Computed values

With HISS, we obtain for the (001) face of GaAgOS (space group P21/c) (11.6 Å thick) a theoretical smallest direct gap of 3.296 eV.
With PBEsol, we obtain for Bi substituting for Pb in Pb2AlNbO6 (space group Fm-3m) (1 in 8) (remark: doubtful) a total spin moment per cell of 0.482 Bohr magnetons and a largest local magnetic moment (spin contribution) of 0.062 Bohr magnetons.
With r²SCAN0, we obtain for InGa4P4Sb (space group Imm2) a theoretical largest gap near EF of 1.585 eV and a theoretical energy separation between the highest filled and lowest empty states of 1.585 eV.
With HSE06, we obtain for Y replacing Np (Y_Np) in rock-salt neptunium nitride (site fraction 1/16) a total spin moment per cell of 52.01 Bohr magnetons and a largest local magnetic moment (spin contribution) of 2.878 Bohr magnetons.
With HSE06, we obtain for a neutral vacant Pd site (Va_Pd) (next to 2 As) in Pd8PtAs2 (space group P-1) (relative to the pure elements, supercell of 33 atoms) (remark: doubtful: it includes the strain energy of another functional's geometry) an energy of formation of 1.3 eV.
Calculations on Lu4SiCCl4 (space group P2/m) with HSE06+D3(BJ) (remark: doubtful: it includes the strain energy of another functional's geometry) yield an energy of mixing ΔE_mix (reference states: Lu2CCl2 and Lu2SiCl2, both in space group R-3m) of 57.57 meV atom⁻¹.
Calculations on the (001) face of WCa2O5 (space group C2) (16.1 Å thick) with BEEF-vdW yield an ionization energy of 5.7 eV.
With HSE06, we obtain for Pb replacing Cu (Pb_Cu) in β-CuCNS (space group P63mc) (site fraction 1/8) a theoretical largest gap near EF of 1.373 eV, a theoretical energy separation between the highest filled and lowest empty states of 1.223 eV, a total spin moment per cell of 1 Bohr magnetons and a largest local magnetic moment (spin contribution) of 0.304 Bohr magnetons. As measured, undoped CuCNS (P63mc) has a band gap of 3.6 eV.
With HSE06, we obtain for Pb replacing Ga (Pb_Ga) in Ga3La (space group P63/mmc) (site fraction 1/18) an energy of substitution of 0.7 eV.
Calculations on the (010) surface of Ga5NPAs3 (space group Imm2) (7.6 Å film) with HISS yield a theoretical Eg of 1.2 eV.
With PBEsol, we obtain for neutral Cu in an interstitial position (Cu_i) in Zn5Cd2S6Te (space group R3m) (42-atom supercell) a theoretical largest gap near EF of 0.393 eV and a theoretical energy separation between the highest filled and lowest empty states of 0.000 eV.
With r2SCAN, we obtain for the (100) face of CoFe3 (space group P4/nmm) (8.4 Å thick) a γ_surf of 2.8 J m⁻².